Simulation summary

According to GGA-PBE, HfSnS$_{4}$ (C2/c) has a volume per atom of 25 Å^3/atom.

According to GFN1-xTB (tight binding), zinc-blende CuCl (F-43m) (+1% uniaxial strain along [001]) (remark: without LO-TO splitting) has a highest-frequency Γ mode without LO–TO splitting of 220 cm⁻¹. In experiments on unstrained CuCl (F-43m), the highest zone-centre phonon is 173 cm⁻¹ (single crystal, 80 K, Raman).

At the SevenNet-l3i5+D3(BJ) (machine-learned potential) level, Ge$_{2}$SiN$_{4}$ (Pm) shows a volume per atom of 12 Å^3/atom.

At the PET-OMAD-S (machine-learned potential) level, Zr$_{2}$Ti$_{3}$N$_{5}$ (C2/m) (under biaxial strain of +1.5% in the (001) plane) shows a volume per atom of 11 Å^3/atom.

At the GGA-PBEsol level, zinc monoxide (ZnO) (under an applied pressure of 8 GPa) shows a volume per atom of 11 Å^3/atom. When ZnO (P63mc) at ambient pressure is measured, the volume is 11.80 Å³/atom (diffraction).

According to PBE+U, KCaVO$_{4}$ (Cmcm) has a largest local magnetic moment (spin contribution) of 0.000 μ_B.

According to GW (G0W0@PBE), indium(II) telluride (InTe) (P$\bar{6}$m2) has a theoretical minimum direct band gap of 0.704 eV. As measured, InTe (tetragonal TlSe-type, I4/mcm) has a band gap of 0.4 eV (77 K, scanning tunnelling spectroscopy).

At the HSE06@PBE level, MgHgSe$_{2}$ (R3m) (under biaxial strain of -2% in the (10$\bar{1}$0) plane) shows a theoretical minimum direct band gap of 1.078 eV.

At the GGA-PBEsol level, LaYTe$_{3}$ (P3m1) shows a formation energy per atom of -1.3 eV/atom.

According to SevenNet-0 (machine-learned potential), Pb$_{8}$Cd$_{2}$S$_{5}$Te$_{5}$ (Cm) (under uniaxial strain of -1% in the [100] direction) has an elastic strain energy of 0.391 meV atom⁻¹ and a longitudinal stress in uniaxial tension (+) or compression (−) of -0.406 GPa.

At the GGA-PBE level, Hg$_{2}$SSe (P3m1) shows a volume per atom of 29 Å^3/atom.

At the GGA-PBEsol level, dicopper oxide (Cu$_{2}$O) (Pn$\bar{3}$m) (ε = +3% along [111], all other strain components zero) shows a mean nearest-neighbour (NN) spacing of 1.851 Å, a d$_{min}$(O–first shell) of 1.850 Å and a distance from O to its farthest first-shell neighbor of 1.855 Å.